We ran GGA-PBEsol on Rb2ZnO2 (I4/mmm) and found that its atomic volume is 22.7 Å3/atom. In the lab, Rb2ZnO2 (P21/c) shows a volume of 21.15 Å³/atom (diffraction).
We ran r2SCAN+SOC on Ti3MoRu4 (Pmmm) and found that its atomic volume is 14.5 Å3/atom.
When orthorhombic Ba₂SnF₆ (Immm, no. 71) is calculated with SevenNet-0 (machine-learned potential), the atomic volume is 19.4 Å3/atom.
We ran DFT-LDA on TiRuRhAl (P4mm) and found that its atomic volume is 13.4 Å3/atom.
We ran r2SCAN+D3(BJ) on trigonal Sn₄TiS₄Se₆ (P3m1, no. 156) ((0001) plane strained biaxially by +0.75%) and found that its atomic volume is 24.4 Å3/atom.
We ran HISS on monoclinic Ga₂Al₄N₅As (Cm, no. 8) and found that its atomic volume is 12.1 Å3/atom.
When tetragonal ordered Mg₀.₄Zn₀.₆O (I4̄m2, no. 119) (P = 1.5 GPa) is calculated with GGA-PBEsol, the atomic volume is 11.7 Å3/atom.
We ran SOGGA on monoclinic ordered Pd₂In₀.₅Ga₀.₅Al₂ (C2/m, no. 12) (ε_[001] = -2%, uniaxial) and found that its atomic volume is 16.3 Å3/atom.